| Compound | Symmetry | System | Functional | Remark | Theoretical band gap in the cell [eV] | experimental value |
|---|---|---|---|---|---|---|
| Er2OS2 | P21/c | - | HSE06, without spin-orbit coupling | 4f levels left out | 3.64 | - |
| half-Heusler TiPdGe | - | - | HSE06, with r2SCAN's spin-orbit correction | - | 0.95 | - |
| CsLuCdTe3 | Cmcm, orthorhombic | - | HSE06, with r2SCAN's spin-orbit correction | - | 2.00 | - |
| CdBe4Te5 | I-4m2, tetragonal | - | HSE06, with r2SCAN's spin-orbit correction | - | 2.23 | - |
| MgHgTe2 | Pmn21 | - | HSE06, with r2SCAN's spin-orbit correction | - | 1.17 | - |
| Ag2I3Cl | P-1, triclinic | - | HSE06, with r2SCAN's spin-orbit correction | - | 1.65 | - |
| Er3GaS6 | Cmc21, orthorhombic | light: 450, lifetime: 1, gap: G0W0, bands: semilocal | G0W0 from r2SCAN, without spin-orbit coupling | 4f levels left out | 3.63 | band gap 3.08 eV (powder, optical absorption edge) |
| TiSn7O16 | Immm, orthorhombic | - | HSE06, with r2SCAN's spin-orbit correction | - | 3.39 | - |
| half-Heusler TiPtGe | - | - | HSE06, with r2SCAN's spin-orbit correction | - | 1.51 | - |
| Ag2CdGeTe4 | I-4 | - | HSE06, with r2SCAN's spin-orbit correction | - | 0.60 | - |
| Sc2Se2S | Fddd, orthorhombic | light: lamp, lifetime: 1, gap: HSE06, bands: semilocal | HSE06, with r2SCAN's spin-orbit correction | - | 1.37 | - |
| rock-salt GaN | - | - | HSE06, with r2SCAN's spin-orbit correction | - | 1.90 | GaN (P63mc): band gap 3.45 eV (298 K, direct) |
| chalcopyrite ZnSiSb2 | - | - | HSE06, with r2SCAN's spin-orbit correction | - | 1.02 | - |
| ZnBe3Te4 | P-43m, cubic | - | HSE06, with r2SCAN's spin-orbit correction | - | 2.41 | - |
| Cd5SeS4 | R3m, rhombohedral | - | HSE06, with r2SCAN's spin-orbit correction | - | 1.66 | - |
| In3AlSb4 | P-43m | - | HSE06, with r2SCAN's spin-orbit correction | - | 0.63 | - |
| π-ErBO3 | - | - | HSE06, without spin-orbit coupling | 4f levels left out | 7.42 | - |
| MoTeSe | P-3m1, trigonal | - | HSE06, with r2SCAN's spin-orbit correction | - | 0.93 | - |
| InAsSe | Pnma, orthorhombic | - | HSE06, with r2SCAN's spin-orbit correction | - | 1.24 | - |
| Bi2CdO5 | Pbca, orthorhombic | - | HSE06, with r2SCAN's spin-orbit correction | - | 1.45 | - |
| Ag3BiTe3 | R-3, rhombohedral | - | HSE06, with r2SCAN's spin-orbit correction | - | 0.82 | - |
| w-BN | P63mc | - | HSE06, without spin-orbit coupling | - | 6.53 | BN (phase not stated): band gap 6.4 eV (300 K, indirect) |
| BaSnS3 | Pnma | - | HSE06, with r2SCAN's spin-orbit correction | - | 1.73 | - |
| Ba3WN4 | Pbca, orthorhombic | - | HSE06, with r2SCAN's spin-orbit correction | - | 2.92 | - |